Q: What does r2SCAN+D3(BJ) give for an atomically thin sheet of PtTeSe4 [C2/m] (1-layer)?
A: The calculated band gap is 0.7 eV.

Q: What does DFT (LDA) give for Si at the As position in CaCu2As2 [P-3m1] (1-in-18 replacement)?
A: The density of states within about 0.4 eV of the Fermi level is 0.619 states/eV per atom.

Task: estimate the TM result for Au substituting for Ru in RuFeIrSi [F-43m] (25% Au).
Answer: density of states within about 0.4 eV of the Fermi level 0.807 states/eV per atom, spin polarisation near the Fermi level -55.13 %, net spin moment of the cell 15.31 μB and largest spin moment on one atom 2.955 μB

Task: estimate the DFT (r2SCAN) result for Na substituting for Zr (12-fold site) in Zr5Te4 [I4/m] (1 in 15).
Answer: density of states within about 0.4 eV of the Fermi level 0.596 states/eV per atom

Q: What does OFR2 give for Sn2Ge3 [Cm]?
A: The density of states within about 0.4 eV of the Fermi level is 0.086 states/eV per atom.

When undoped LaGaO3 (Pnma) is measured, the band gap is 4.4 eV.
Task: estimate the hybrid DFT (HSE06) result for Hg at the Ga position in rhombohedral perovskite LaGaO3 (1-in-6 replacement).
Answer: calculated widest gap near the Fermi level 3.329 eV, calculated gap between filled and empty levels 0.021 eV, net spin moment of the cell 1 μB and largest spin moment on one atom 0.187 μB

Q: What does r2SCAN+D3(BJ) give for SnPtS2Se2 [C2/m]?
A: The onset of strong absorption (10 per μm) is 1.532 eV, the reflectance at 589 nm is 41.91 %, the refractive index at 589 nm is 4.137, the extinction coefficient at 589 nm is 1.448, the refractive index at 193 nm is 2.026 and the extinction coefficient at 193 nm is 1.967.

Task: estimate the DFT-PBEsol result for Ta4Nb5(100) [I4/mmm] (19.7 Å slab).
Answer: density of states within about 0.2 eV of the Fermi level 1.070 states/eV per atom

Q: What does optB88-vdW give for Ca6Pd2Ge(10-10) [P-62m] (20.1 Å slab) (remark: doubtful: it includes the strain energy of another functional's geometry)?
A: The surface energy is 0.6 J/m².

Q: What does hybrid DFT (HSE06) give for Mg at the Pd position (site 2 of 3) in tetragonal PdS (1-in-16 replacement)?
A: The lattice constant a is 6.509 Å, the lattice constant c is 6.592 Å, the mean distance from the doped site to its 4 nearest neighbours is 2.481 Å and the change in volume per atom is 1.398 %.

Q: What does PBEsol+DMFT give for Mn at the In position in wurtzite InN (doped with 4.17% manganese)?
A: The largest lasting moment of a d shell in the paramagnet is 3.780 μB and the largest instantaneous moment of a d shell is 3.913 μB.

Q: What does HSEsol give for Ga4SiO8 [C2/m]?
A: The calculated smallest direct gap is 4.525 eV.